DFT results

When intermetallic AuCo3In4 [P3m1, trigonal] is calculated with MACE-MPA-0 (machine-learned potential) (remark: without LO-TO splitting), the ω_max(Γ) is 201 cm-1.
When the zirconium titanium oxide ZrTiO4 [Pc, monoclinic] ((010) biaxial strain, ε = -3.6%) is calculated with SCAN, the harmonic average of the effective mass of holes over crystal directions is 1.562 mₑ.
When Sn2CdSeTe2 [P2_1/m, monoclinic] is calculated with PET-OMat-S (machine-learned potential), the formation energy from the elements is -0.34 eV per atom.
When the gallium aluminum nitride GaAl2N3 [Cmc2_1, orthorhombic] ((001) biaxial strain, ε = -2.4%) is calculated with MACE-MPA-0 (machine-learned potential), the E(ε) − E(0) is 17.97 meV per atom and the mean in-plane stress σ∥ (positive = tensile) is -11.45 GPa.
When vacancy-ordered double perovskite Cs2SnCl6 [Fm-3m] (+2.4% uniaxial strain along [001], other dimensions held) is calculated with DFT-LDA, the theoretical direct gap Eg,dir is 2.221 eV. As measured, unstrained Cs2SnCl6 (Fm-3m) has an optical gap of 4.39 eV (powder, UV-vis absorption edge).
When Ce2SbBi [R-3m, rhombohedral] is calculated with GGA-PBEsol, the Fermi velocity averaged over the Fermi surface is 0.601 10⁵ m/s and the largest single-site spin moment (m_max) is 0.729 Bohr magnetons.
When the lanthanum iridium phosphide LaIrP [I4_1md, tetragonal] ((110) biaxial strain, ε = -2.25%) is calculated with rev-vdW-DF2 (remark: without LO-TO splitting), the ω_max(Γ) is 348 cm-1.
When SiGe [P3m1, trigonal] (2 GPa) is calculated with GGA-PBE (remark: without LO-TO splitting), the ω_max(Γ) is 478 cm-1. Experiment gives Si0.5Ge0.5 (diamond-type random alloy, Fd-3m) a highest zone-centre phonon of 490 cm⁻¹ (film, 300 K, Raman scattering).
When CaVAsO6 [Cm, monoclinic] ((001) biaxial strain, ε∥ = +1%, ε⊥ = 0) is calculated with HSE06 hybrid DFT, the theoretical direct gap Eg,dir is 3.918 eV.
When the tantalum phosphide TaP4 [P4/mmm, tetragonal] is calculated with GGA-PBE (remark: doubtful: it includes the strain energy of another functional's geometry), the formation energy from the elements is -0.24 eV per atom.
When beta-SiC is calculated with GGA-PBEsol, the volume is 10.4 Å³/atom. Experiment gives it a volume of 10.35 Å³/atom (diffraction).
We ran PET-OMat-S+D3(BJ) (machine-learned potential) on HfZr2SiO8 [C2/m, monoclinic] (-1% [100] uniaxial strain) and found that its E(ε) − E(0) is 0.510 meV per atom and its tension-positive uniaxial stress is -1.394 GPa.